DFT results

At the PBE level, hexagonal K6Te4Zn (space group P63mc) shows a hole mass (harmonic mean over directions) of 0.804 m_e. According to PBE, Co2NiCu (space group Pmm2) (-3.6% biaxial strain in the (001) plane, other dimensions held) has a density of states within about 0.2 eV of the Fermi level of 0.963 states/eV per atom, a mean Fermi velocity of 2.705 10⁵ m/s, a spin polarisation near the Fermi level of -66.84 % and a largest spin moment on one atom of 1.578 μB. According to PBEsol, luzonite-type In0.25Ga0.75P (space group P-43m) has a volume of 21.3 Å³/atom. According to r2SCAN, tetragonal CoF6MnRb2 (space group P4/mmm) has a largest spin moment on one atom of 4.610 μB. At the rVV10 level, trigonal ordered Si0.5Ge0.25Sn0.25 (space group P3m1) shows an energy of formation of 0.15 eV/atom. According to PBEsol, hcp Au (space group P63/mmc) (remark: doubtful) has a volume of 17.3 Å³/atom. Experimentally, it has a volume of 17.77 Å³/atom (diffraction). According to PET-OMAD-S+D3(BJ) (machine-learned potential), tetragonal ordered In0.5Ga0.5BN2 (space group P-42m) has an energy of formation of -0.41 eV/atom. According to AM05, cubic CoMo (space group Pm-3m) (remark: doubtful) has a mean Fermi velocity of 2.842 10⁵ m/s. At the LDA level, tetragonal ordered Hf0.5Ti0.5SiO4 (space group I-4m2) (remark: doubtful: it includes the strain energy of another functional's geometry) shows an energy of formation of -3.39 eV/atom. At the MACE-MPA-0+D3(BJ) (machine-learned potential) level, tetragonal La2O6SiZn (space group P4/mmm) shows an elastic constant C44 of 76.78 GPa, a Poisson's ratio (Hill average) of 0.284, a longitudinal speed of sound in a polycrystal of 6.707 km/s, a transverse speed of sound in a polycrystal of 3.685 km/s and an elastic Debye temperature of 545.2 K. According to MS2, tetragonal Hf2Ni2Sn (space group P4/mbm) (+2.25% strain applied along the [100] axis) has a density of states within about 0.2 eV of the Fermi level of 0.434 states/eV per atom. At the PBEsol level, monoclinic C2Ge2Si3Zr (space group Cm) shows an energy of formation of -0.04 eV/atom. According to PBEsol, orthorhombic ordered Hf0.25Ti1.75N (space group Imm2) (shear strain of +2.25% between the [010] and [001] directions) has a density of states within about 0.4 eV of the Fermi level of 0.501 states/eV per atom, an energy relative to the unstrained cell of 0.913 meV/atom and a shear stress of 1.110 GPa. At the PBEsol level, trigonal CTaTi (space group P3m1) shows a volume of 13.1 Å³/atom. At the PBE level, tetragonal Co4Ge7Hf4 (space group I4/mmm) ((001) in-plane biaxial strain of +0.5%) shows an energy relative to the unstrained cell of 0.841 meV/atom and a mean in-plane stress, positive in tension of 1.778 GPa. According to PBE, orthorhombic Co2Fe4Mn (space group Fmm2) ((001) in-plane biaxial strain of +1.6%) has a longest distance from Fe to its first shell of neighbours of 2.496 Å and a strain normal to the (001) plane of -1.104 %. At the vdW-DF-C09 level, corundum-type Ti2O3 (space group R-3c) (remark: doubtful) shows a density of states within about 0.2 eV of the Fermi level of 0.400 states/eV per atom. According to PBE, fluorite-type Cl2Sr has a theoretical band gap of 5.24 eV. In experiments on it, the band gap is 7.5 eV (Cl K and L2). At the PBE level, orthorhombic Co3Ir3MoTa (space group Amm2) ((010) in-plane biaxial strain of +0.75%) shows a density of states within about 0.2 eV of the Fermi level of 0.729 states/eV per atom. At the GW (G0W0@PBE) level, trigonal ordered In0.5Ga0.5N (space group P3m1) shows a theoretical band gap of 1.01 eV. In experiments on In0.5Ga0.5N (alloy, wurtzite, P63mc), the band gap is 1.75 eV (film, 295 K, optical absorption). At the revTPSS level, tetragonal Fe2NiPt2 (space group I4mm) shows a density of states within about 0.2 eV of the Fermi level of 0.840 states/eV per atom, a spin polarisation near the Fermi level of -40.30 % and a largest spin moment on one atom of 2.822 μB. At the PBE+D3(BJ) level, trigonal S4Se4Sn3Zr (space group P3m1) ((0001) biaxial strain, ε_∥ = +2.4%, ε_⊥ = 0) shows a hole mass (harmonic mean over directions) of 0.279 m_e, an energy relative to the unstrained cell of 11.08 meV/atom and a mean in-plane stress, positive in tension of 3.145 GPa. According to LDA, monoclinic ordered In0.5GaAl0.5O3 (space group Cm) (+2% strain applied along the [010] axis) has a mean electron mass of 0.25 m_e. At the PET-OMat-S+D3(BJ) (machine-learned potential) level, monoclinic ordered Ga0.75Al0.25P0.5As0.5 (space group Cm) (-1.5% strain applied along the [001] axis) shows an energy relative to the unstrained cell of 1.680 meV/atom and a uniaxial stress, positive in tension of -1.687 GPa. According to MACE-MPA-0 (machine-learned potential), Ge2Sn4S3Se3 (space group P2/m) has an energy of formation of -0.33 eV/atom. At the PET-OMAD-S (machine-learned potential) level, monoclinic Ge5HfN8 (space group Pm) shows a volume of 13.1 Å³/atom. At the WC level, cubic MgZr (space group Pm-3m) shows a density of states within about 0.2 eV of the Fermi level of 0.610 states/eV per atom, a mean Fermi velocity of 3.122 10⁵ m/s, a shear modulus (Hill average) of 31.74 GPa, a Young's modulus (Hill average) of 83.74 GPa, an elastic constant C11 of 89.98 GPa and an elastic constant C12 of 70.71 GPa. At the PBEsol level, rhombohedral GeSeSr4Te4 (space group R3m) shows a density of 5.104 g/cm³, a mean distance to the nearest neighbour of 3.168 Å, a lattice constant a of 4.537 Å, a lattice constant c of 55.44 Å and a mean distance from the Sr site to its 6 nearest neighbours of 3.258 Å. At the PBE level, rocksalt PbSe (space group Fm-3m) shows a shear modulus (Hill average) of 27.45 GPa, a Young's modulus (Hill average) of 68.92 GPa, an elastic constant C11 of 116.3 GPa, an elastic constant C12 of 12.28 GPa and an elastic constant C44 of 17.36 GPa. In experiments on it, the shear modulus is 25.9 GPa (clausthalite), the Young's modulus is 65.2 GPa (300 K, from measured sound speeds, ultrasonic pulse-echo), the C11 is 123.7 GPa (300 K), the C12 is 19 GPa (cubic) and the C44 is 15.53 GPa (cubic, single crystal, 298 K). According to PBEsol, K2NaGaAs2 (space group Ibam) has a lowest optical phonon at the zone centre (negative if imaginary) of 72.57 cm⁻¹. At the MACE-MPA-0 (machine-learned potential) level, Li2TiWO6 (space group R3) (remark: without LO-TO splitting) shows a top optical phonon of 889 cm-1. At the AM05 level, cubic B6Ba (space group Pm-3m) ((111) in-plane biaxial strain of +1.5%) shows an energy relative to the unstrained cell of 4.791 meV/atom and a mean in-plane stress, positive in tension of 4.714 GPa.